First-principles data

Crystal & Space group & Case & Theory & Remark & Result & experiment \\
\hline
GaAlP$_{2}$ & Cm & - & PET-OMAD-S (machine-learned potential) & - & volume 20.3 Å3/atom & - \\
jadeite (NaAlSi$_{2}$O$_{6}$) & C2/c & - & PBEsol & - & volume 10.2 Å3/atom & volume = 10.03 Å³/atom (175 K, diffraction) \\
Si2N2O & Cmc21 & (110) surface, 9.4 Å film & HSE06@PBE & - & ionization potential (IP) 7.68 eV & - \\
In3PAsSb & P3m1 & (11-20) surface, 6.6 Å film & HSEsol & - & E$_{vac}$ − E$_{CBM}$ 4.34 eV & - \\
monoclinic LaTaO$_{4}$ & P2$_{1}$/c & point defect $\mathrm{v_{Ta}}^{×}$, 24-site supercell & PBEsol & - & cell spin magnetic moment 1 μB; largest local spin magnetic moment μ$_{spin}$ 0.332 μB & - \\
rock salt GdSb & - & point defect $\mathrm{Gd_{i}}^{×}$, supercell size: 32 atoms, chemical potential limit: Sb-rich & PBEsol & - & formation energy 5.48 eV & - \\
Ba$_{2}$N & R-3m & (11-20) slab, slab thickness = 9.8 Å & PBEsol & - & workfunction 2.18 eV & - \\
YSi$_{2}$TaO$_{8}$ & I-4m2 & point defect $\mathrm{v_{O}}^{×}$ (site 1 of 2), supercell size: 36 atoms, reference: pure elements & PBE & doubtful: it includes the strain energy of another functional's geometry & formation energy 5.40 eV & - \\
In$_{2}$AlGaO$_{6}$ & R3 & - & MACE-MPA-0+D3(BJ) (machine-learned potential) & - & E$_{form}$ -2.11 eV/atom & - \\
Ru & Fm-3m & (001) slab, slab thickness = 20.7 Å & PBEsol & - & average distance from each atom to its closest neighbor 2.620 Å; distance between the top and bottom atomic planes of the slab 18.67 Å; closest atom–atom distance 2.578 Å & - \\
rhombohedral BN & - & - & rVV10 & - & hole effective mass (harmonic mean over directions) 0.938 m₀ & - \\
hcp Ag & - & (11-20) slab, slab thickness = 4.3 Å & PBEsol & doubtful & electronic density of states near the Fermi level (within about 0.2 eV) 0.243 states/eV per atom & - \\
Ga4Al3Sb7 & Cm & - & PBEsol & - & cell length a 18.87 Å; unit-cell edge length b 4.342 Å; lattice constant c 10.62 Å & - \\
NiO & P4$_{2}$/mmc & (101) slab, slab thickness = 12.1 Å & r2SCAN & doubtful: it includes the strain energy of another functional's geometry & surface energy 1.35 J m⁻² & - \\
Zr$_{2}$AlN$_{3}$ & I4/mmm & (001) slab, slab thickness = 6.7 Å & PBEsol & - & average distance from each atom to its closest neighbor 2.066 Å; distance between the top and bottom atomic planes of the slab 4.225 Å; closest atom–atom distance 2.020 Å & - \\
In$_{2}$AsP & P3m1 & - & PET-OMAD-S+D3(BJ) (machine-learned potential) & - & volume 26.0 Å3/atom & - \\